Calculated properties

When RbO2Cl (Cmcm) (+5.4% shear strain between [001] and [100]) is calculated with r2SCAN+D4 (remark: without LO-TO splitting), the highest zone-center phonon is 831 cm-1.
We ran r²SCAN on hexagonal WNi2 (P6/mmm) (remark: without LO-TO splitting) and found that its highest zone-center phonon is 323 cm-1.
We ran PET-OMat-S (machine-learned potential) on TaW3Ag2 (Cmmm) (remark: without LO-TO splitting) and found that its highest zone-center phonon is 197 cm-1.
We ran r²SCAN on rhombohedral In5NP2As2 (R3m) (-0.8% (0001) biaxial strain) (remark: without LO-TO splitting) and found that its highest zone-center phonon is 510 cm-1.
When monoclinic Ge2O3 (P21/c) is calculated with PBEsol (remark: without LO-TO splitting), the highest zone-center phonon is 674 cm-1.
We ran PET-MAD-S 1.6+D3(BJ) (machine-learned potential) on Bi3InS6 (R3m) (+1.5% biaxial strain in the (0001) plane) (remark: without LO-TO splitting) and found that its highest zone-center phonon is 271 cm-1.
We ran r²SCAN on 1T-PdSe2 ([0001]–[1-100] shear strain: +2.25%) (remark: without LO-TO splitting) and found that its highest zone-center phonon is 231 cm-1. As measured, unstrained PdSe2 (orthorhombic puckered pentagonal layered, Pbca) has a highest zone-centre phonon of 271.5 cm⁻¹ (300 K, Raman).
When CsRb2Au3As2 (R-3m) is calculated with PBEsol (remark: without LO-TO splitting), the highest zone-center phonon is 222 cm-1.
When cubic Sr2ScAuO6 (Fm-3m) is calculated with r²SCAN (remark: without LO-TO splitting), the highest zone-center phonon is 794 cm-1.
When cubic AlTe (Fm-3m) (-0.75% uniaxial deformation along [001]) is calculated with PET-OMAD-S (machine-learned potential) (remark: without LO-TO splitting), the highest zone-center phonon is 177 cm-1.
When monoclinic Sn7C (Pm) ([001]–[010] shear strain: +1.8%) is calculated with r²SCAN (remark: without LO-TO splitting), the highest zone-center phonon is 523 cm-1.
When rhombohedral HfSnPtSe6 (R3) (+1.2% (0001) biaxial strain) is calculated with PET-OMat-S+D3(BJ) (machine-learned potential) (remark: without LO-TO splitting), the highest zone-center phonon is 217 cm-1.